First-principles data

| Compound | Space group | Case | Functional | Result | lab value |
|---|---|---|---|---|---|
| Hf3PN | Cmcm | - | r2SCAN | incompressibility 195 GPa | - |
| Nb2Co3Ga | P63/mmc | (10-11) surface | r2SCAN | WF 3.96 eV | - |
| (10-1) triclinic Be8Cd8Sn16BiP31 surface | P1 | - | r2SCAN | surface energy σ 0.77 J/m² | - |
| tetragonal Mg8Zn7Si17As32 | I-4 | no spin | r2SCANh | volume 22.5 Å^3/atom | - |
| hexagonal ErNiAl | P-62m | - | r2SCAN | formation energy from the elements -0.64 eV atom⁻¹ | - |
| ZrMoN2 | P63/mmc | - | r2SCAN, harmonic | softest optical mode frequency at the Γ point (r2SCAN, negative for an unstable mode) 91 cm⁻¹; maximum Γ-point phonon frequency ω_max (r²SCAN, no non-analytic term correction) 596 cm⁻¹; lowest r2SCAN phonon frequency at zone-boundary points q = G/2 (negative if imaginary) 53 cm⁻¹; r2SCAN imaginary soft-mode frequency (most negative value, 0 if none) 0 cm⁻¹; highest phonon frequency calculated with r2SCAN 637 cm⁻¹; first moment of the normalized r2SCAN phonon density of states 349 cm⁻¹ | - |
| BaV2O6 | C222 | element: O | r2SCAN+U | energy to create one oxygen vacancy on a crystal facet 2.76 eV | - |
| hexagonal Hf3Os3GeSb2 | P-62m | - | r2SCAN | volume 17.8 Å^3/atom | - |
| (11-1) monoclinic V5Te8 surface | C2/m | - | r2SCAN | WF 5.07 eV | - |
| cubic HfTi3N4 | Pm-3m | Br at an interstitial site (Br_i) | r2SCAN | partial atomic volume of a single added Br atom 29.1 Å3; change in total cell magnetisation on addition of one bromine atom 0.00 Bohr magnetons | - |
| tetragonal NbPd6Cd | P4/mmm | - | r2SCAN | incompressibility 176 GPa | - |
| monoclinic Ac3CoO6 | P21/c | - | r2SCAN+U | calculated Eg^dir 1.85 eV | - |
| Y2Si3O3N4 melilite | - | - | r2SCAN+rVV10 | volume 11.7 Å^3/atom | - |
| Li2ZnSnS4 | Pc | - | HSE06 | calculated Eg^dir 3.38 eV; bandgap calculated with spin–orbit coupling (SOC) 3.36 eV | band gap 2.87 eV (powder, diffuse reflectance) |
| triclinic Sr12FeW8O36 | P-1 | no spin | r2SCAN | ρ 7.12 g cm⁻³; atomisation energy per atom 6.18 eV atom⁻¹; total density of states (TDOS) at EF 0.26 per eV per atom | - |
| tetragonal Fe11Os5 | P4/mmm | - | r2SCAN | volume 12.7 Å^3/atom | - |
| Nb4SiC3 MAX phase | - | - | r2SCAN | E_surf for the lowest-energy termination of the most easily formed face 1.99 J/m²; work function ϕ of the energetically favoured termination of the easiest-to-form crystal face 3.79 eV | - |
| (010) monoclinic Ca2ZnS3 surface | Cc | - | band alignment (HSE06, as a correction to r2SCAN+rVV10) | minimum band offset relative to GaAs (HSE06) 0.76 eV; hybrid-functional (HSE06) hole barrier ΔEv from GaAs for the most stable surface 0.76 eV; HSE06 CBO vs. GaAs at the lowest-energy facet 1.35 eV | - |
| orthorhombic Ti3SiN | Cmcm | - | r2SCAN | elastic shear modulus 120 GPa; Young modulus 296 GPa | - |
| tetragonal Ba4ZrTi3O12 | I4mm | - | r2SCAN | ρ 6.06 g cm⁻³; E_compound − E_competing phases 7 meV atom⁻¹; atomisation energy per atom 6.55 eV atom⁻¹ | - |
| tetragonal Sc5Si4 | P41212 | - | r2SCAN | volume 18.9 Å^3/atom | - |
| tetragonal BaCuSF | P4/nmm | - | HSE06 | calculated Eg^dir 2.76 eV | band gap 3.2 eV (optical measurement) |
| (01-1) triclinic Mn3CoRu9 surface | P1 | - | r2SCAN | surface energy σ 2.44 J/m² | - |
| (100) tetragonal Mg4TeSe2S surface | P-4m2 | - | HSE06, as a correction to r2SCAN+rVV10 | IP_HSE06 6.08 eV; HSE06 electron affinity 3.27 eV | - |
| tetragonal SrTi2Nb2O6 | P4/mmm | neutral O vacancy defect (Vac_O) | r2SCAN | net magnetic moment of the vacancy supercell relative to the pristine supercell 1.01 Bohr magnetons | - |
| (110) monoclinic Cu2GeTe2S surface | Cc | - | r2SCAN+rVV10 | surface energy σ 0.46 J/m² | - |
| Hf4ZrMnSb2 | I4/mcm | (100) surface | r2SCAN | surface energy σ 1.27 J/m² | - |
| ScAlO3 perovskite | Pnma | - | a fit to the RPA's screening (on r2SCAN's bands) | inverse screening radius 1.49 Å⁻¹ | - |
| hexagonal Sc10Ga3Te3 | P-62m | - | r2SCAN | formation energy from the elements -0.81 eV atom⁻¹ | - |
| trigonal Y2ZrN3 | P-3m1 | - | PBEsol | incompressibility 204 GPa | - |
| trigonal Zr16In8CN7 | P-3m1 | no spin | r2SCAN | formation energy from the elements -1.18 eV atom⁻¹ | - |
| orthorhombic Sr2Bi2S5 | Pnma | - | G0W0@r2SCAN (with r2SCAN's spin-orbit coupling added) | calculated smallest direct gap from G0W0 with spin-orbit coupling 1.63 eV; calculated difference between the direct and fundamental band gaps (G0W0+SOC) 0.00 eV | - |